Within r²SCAN, the (110) surface of CaH2 (Fm-3m) (5.7 Å film) is found to have an ionization energy of 3.35 eV.

Within GGA-PBE, LaIn$_{3}$(111) surface (Pm$\bar{3}$m) (8.1 Å thick) is found to have a density of states within about 0.2 eV of the Fermi level of 0.905 states/eV per atom.

Experiment gives MnTe (P63/mmc) a formation enthalpy of -26.6 kcal/mol (298 K, calorimetry). Within LDA, α-MnTe (remark: not the ground state; doubtful: it includes the strain energy of another functional's geometry) is found to have a formation energy of 0.26 eV per atom.

Within r²SCAN+rVV10, a neutral Al vacancy in LuYAl2O6 (Imm2) (40-atom cell) is found to have a calculated widest gap near the Fermi level of 4.829 eV and a calculated gap between filled and empty levels of 0.000 eV.

The (010) surface of CoCuSi2 (Pmc21) (5.6 Å film) was studied in GGA-PBEsol, where its mean distance to the nearest neighbour equals 2.311 Å, its distance between the film's outermost nuclei equals 4.407 Å and its shortest distance between two atoms equals 2.299 Å.

Within MS2, a free-standing 2D crystal of WS$_{2}$ (P6$_{3}$/mmc) (1L) (remark: doubtful: it includes the strain energy of another functional's geometry) is found to have a cleavage energy of -0.06 J/m².

In experiments on SrTiO3 (Pm-3m), the volume is 11.91 Å³/atom (diffraction). SrTiO$_{3}$ (P4mm) was studied in SevenNet-0 (machine-learned potential), where its volume equals 12.4 Å³ per atom.

Within MACE-MPA-0 (machine-learned potential), InGaO3 (R32) is found to have an elastic constant C44 of 66.25 GPa, a Poisson's ratio (Hill average) of 0.318, a longitudinal speed of sound in a polycrystal of 6.346 km/s, a transverse speed of sound in a polycrystal of 3.280 km/s and an elastic Debye temperature of 483.6 K.